DFT results

GGA-PBE run on rhombohedral BiCo3InS2 (space group R-3m, no. 166), +3% biaxial strain in the (0001) plane finished: total magnetic moment per atom = 0.13 μB/atom
GGA-PBE run on monoclinic IMnSbSe2 (space group C2/m, no. 12), +1.5% biaxial strain in the (001) plane finished: total magnetic moment per atom = 1.00 μB/atom
HSEsol run on orthorhombic NbO8TiV2 (space group Cmmm, no. 65) finished: total magnetic moment per atom = 0.25 μB/atom
GGA-PBEsol run on VPd3 (space group Pm-3m) (remark: not the ground state) finished: total magnetic moment per atom = 0.30 μB/atom
vdW-DF run on orthorhombic Co3GeSi2 (space group Cmmm, no. 65), +1% biaxial strain in the (010) plane finished: total magnetic moment per atom = 0.28 μB/atom
GGA-PBEsol run on orthorhombic B4CdH16Mn (space group Cmm2, no. 35) finished: total magnetic moment per atom = 0.23 μB/atom
GGA-PBEsol run on tetragonal spinel Mn2O4Zn, +2.4% uniaxial strain along [001] (remark: not the ground state) finished: total magnetic moment per atom = 1.14 μB/atom
r²SCAN run on tetragonal CMnNb (space group I-4m2, no. 119) finished: total magnetic moment per atom = 0.87 μB/atom
HSE03 run on trigonal C4Si3V (space group P3m1, no. 156) finished: total magnetic moment per atom = 0.12 μB/atom
PBE+D3(BJ) run on trigonal HfTaTe6V (space group P3m1, no. 156) finished: total magnetic moment per atom = 0.14 μB/atom
GGA-PBE run on rhombohedral Ni2O6PtTe (space group R3, no. 146), -2.4% uniaxial strain along [11-20] finished: total magnetic moment per atom = 0.40 μB/atom
WC run on rhombohedral CoFe (space group R-3m, no. 166) finished: total magnetic moment per atom = 2.07 μB/atom; vs expt.: CoFe (Pm-3m): saturation moment per atom 2.42 μB (ordered alloy)
r²SCAN run on FePd (space group P63/mmc) finished: total magnetic moment per atom = 1.68 μB/atom; vs expt.: Fe0.5Pd0.5 (alloy, Fm-3m): saturation moment per atom 1.586 μB
WC run on rhombohedral SV (space group R-3m, no. 166) finished: total magnetic moment per atom = 0.00 μB/atom
PBE+D3(BJ) run on monoclinic Hf2S6V (space group C2/m, no. 12), +2.4% biaxial strain in the (010) plane finished: total magnetic moment per atom = 0.11 μB/atom
GGA-PBE run on orthorhombic Co2IrNi (space group Pmm2, no. 25) finished: total magnetic moment per atom = 1.11 μB/atom